Computed values

Sc2Te3 [C2/c], (001) in-plane biaxial strain of +1%; DFT (PBEsol) (remark: doubtful); a: 9.830 Å
TiNbAl6 [C2/m]; DFT-LDA; heat of formation: -0.43 eV/atom
rock-salt ZrN [Fm-3m]; DFT (PBE); volume per atom: 12.1 Å³ per atom [observed: volume 11.99 Å³/atom (diffraction)]
HfSn3O8 [Pmmm], pressurized to 1.5 GPa; DFT (PBEsol); orientationally averaged effective hole mass (harmonic average): 0.970 m_e
Sn2GeSiO8 [Cmmm], -1% uniaxial strain along [010]; MACE-MPA-0+D3(BJ) (machine-learned potential); E_strained − E_unstrained: 1.358 meV/atom; stress along the uniaxial loading direction (positive for tension): -4.295 GPa
Fe2O3 [R-3c], -1% [11-20] uniaxial strain; DFT (PBE); volume per atom: 8.8 Å³ per atom [observed: unstrained Fe2O3 (R-3c): volume 10.06 Å³/atom (diffraction)]
CdSnO3 [R32], +1.5% uniaxial strain along [1-100]; HSE06@PBE; theoretical E_g^dir: 2.092 eV [observed: unstrained CdSnO3 (Pnma): optical gap 3.0 eV (at an unstated temperature)]
WPt3 [I4/mmm], (001) in-plane biaxial strain of -1.5%; r2SCAN meta-GGA; lowest zone-center optical phonon frequency (negative if imaginary): 108.6 cm-1
alpha-PbO2 [Pbcn]; PET-OMat-S (machine-learned potential); G_H: 39.12 GPa; Young's modulus (Voigt–Reuss–Hill average): 104.1 GPa; isotropic Poisson ratio (VRH): 0.331; polycrystalline longitudinal sound velocity: 4.101 km/s; S-wave velocity of the polycrystalline material: 2.062 km/s; Debye temperature derived from elastic moduli: 283.1 K
La4SbAs3 [Pm-3m]; DFT (PBE); bulk modulus B_0: 62 GPa
Mg2Pb2SeTe3 [Fmm2]; GLLB-SC (remark: doubtful); orientationally averaged effective hole mass (harmonic average): 0.614 m_e
Li3PS4 [I-42m], +2% [110] uniaxial strain; DFT (PBEsol); lowest zone-center optical phonon frequency (negative if imaginary): 90.68 cm-1
Sc2Ge2Te5 [P-3m1], -0.5% [11-20] uniaxial strain; rev-vdW-DF2; theoretical E_gap: 0.62 eV
MgGe2O5 [P-1]; DFT-LDA; CBM effective mass: 0.31 m_e
HfTi8 [Amm2], (001) in-plane biaxial strain of +2%; DFT (PBEsol); near-Fermi-level density of states (DOS, window half-width ≈ 0.2 eV): 0.985 states/eV per atom; E_strained − E_unstrained: 8.551 meV/atom; average in-plane stress (σ_xx + σ_yy)/2 (tensile > 0): 4.441 GPa
open-framework Si (Si24) [Cmcm]; GFN1-xTB (tight binding); volume per atom: 23.7 Å³ per atom [observed: Si (Fd-3m): volume 20.02 Å³/atom (diffraction)]